DFT results

orthorhombic CuCoPtNi in Pmmm by PET-OMat-S (machine-learned potential) (remark: without LO-TO splitting) => top zone-centre optical mode 235 cm-1
B20 iron monosilicide, +1.6% uniaxial strain along [111], other dimensions held by DFT (r2SCAN) (remark: without LO-TO splitting) => top zone-centre optical mode 481 cm-1; vs experiment: unstrained FeSi (cubic B20, P213): highest zone-centre phonon 436 cm⁻¹ (Raman scattering)
rhombohedral Zn3InAlO6 in R3m, +2% uniaxial strain along [0001] by DFT (PBEsol) (remark: without LO-TO splitting) => top zone-centre optical mode 645 cm-1
monoclinic SnGe in C2/m, +2.25% biaxial strain in the (001) plane, other dimensions held by PET-OMAD-S (machine-learned potential) (remark: without LO-TO splitting) => top zone-centre optical mode 149 cm-1
trigonal Cd4SSe2Te in P3m1, -1% biaxial strain in the (0001) plane by Stillinger-Weber (force field) (remark: without LO-TO splitting) => top zone-centre optical mode 356 cm-1
1T-iridium ditelluride by DFT (PBE) (remark: without LO-TO splitting) => top zone-centre optical mode 166 cm-1
trigonal CdZn2S2Te in P3m1 by PET-OMat-S (machine-learned potential) (remark: without LO-TO splitting) => top zone-centre optical mode 314 cm-1
orthorhombic AgFeMnO4 in Imma by PET-OMat-S (machine-learned potential) (remark: not the ground state; without LO-TO splitting) => top zone-centre optical mode 601 cm-1
wurtzite magnesium telluride by DFT (PBEsol) (remark: without LO-TO splitting) => top zone-centre optical mode 261 cm-1
trigonal barium silicide, -4.5% biaxial strain in the (0001) plane, other dimensions held by PET-MAD-S 1.6 (machine-learned potential) (remark: without LO-TO splitting) => top zone-centre optical mode 500 cm-1; vs experiment: BaSi2 (orthorhombic, Pnma): highest zone-centre phonon 486 cm⁻¹ (film, Raman microscopy)
orthorhombic SiGe in Imm2, +2% biaxial strain in the (001) plane by SevenNet-0 (machine-learned potential) (remark: without LO-TO splitting) => top zone-centre optical mode 380 cm-1; vs experiment: Si0.5Ge0.5 (diamond-type random alloy, Fd-3m): highest zone-centre phonon 490 cm⁻¹ (film, 300 K, Raman scattering)
tetragonal SnFCl in P4/nmm by DFT (PBE) (remark: without LO-TO splitting) => top zone-centre optical mode 275 cm-1
orthorhombic Ba2OCl2 in Ibam by DFT (r2SCAN) (remark: without LO-TO splitting) => top zone-centre optical mode 421 cm-1
cubic Si5C3 in P-43m by DFT (PBEsol) (remark: without LO-TO splitting) => top zone-centre optical mode 651 cm-1
MoReS4, sheet, +1.6% biaxial strain in its plane by DFT (r2SCAN) (remark: without LO-TO splitting) => top zone-centre optical mode 427 cm-1
monoclinic TaNb2Sb3 in Cm by PET-OMat-S+D3(BJ) (machine-learned potential) (remark: without LO-TO splitting) => top zone-centre optical mode 250 cm-1
Cd2AsCl in P3m1, -2% uniaxial strain along [0001] by MACE-MPA-0 (machine-learned potential) (remark: doubtful: it relaxed to a cell whose proportions differ from the given one's by over 8%; without LO-TO splitting) => top zone-centre optical mode 205 cm-1
BiSc3Se2Te4, isolated sheet by DFT (PBE) (remark: without LO-TO splitting) => top zone-centre optical mode 247 cm-1
ZnSiN2 in R3m by PET-OMat-S (machine-learned potential) (remark: without LO-TO splitting) => top zone-centre optical mode 984 cm-1
trigonal K3NaCr2O8, +3% uniaxial strain along [0001] by DFT (PBEsol) (remark: without LO-TO splitting) => top zone-centre optical mode 977 cm-1; vs experiment: unstrained K3NaCr2O8 (P-3m1): highest zone-centre phonon 943.5 cm⁻¹ (powder, 297 K, infrared absorption)
vacancy-ordered double perovskite cesium hexaiodohafnate, +1% biaxial strain in the (110) plane by DFT (r2SCAN) (remark: without LO-TO splitting) => top zone-centre optical mode 150 cm-1
stannic sulfide (SnS2), isolated sheet, +4.5% biaxial strain in its plane by DFT (r2SCAN) (remark: without LO-TO splitting) => top zone-centre optical mode 329 cm-1
α-PbO2-type SnO2 in Pbcn, +1% biaxial strain in the (010) plane by DFT (PBEsol) (remark: without LO-TO splitting) => top zone-centre optical mode 704 cm-1; vs experiment: unstrained SnO2 (rutile (cassiterite), P42/mnm): highest zone-centre phonon 773 cm⁻¹ (Raman)
monoclinic GeSiN2O in Cc, +2% uniaxial strain along [010], other dimensions held by DFT (PBEsol) (remark: without LO-TO splitting) => top zone-centre optical mode 982 cm-1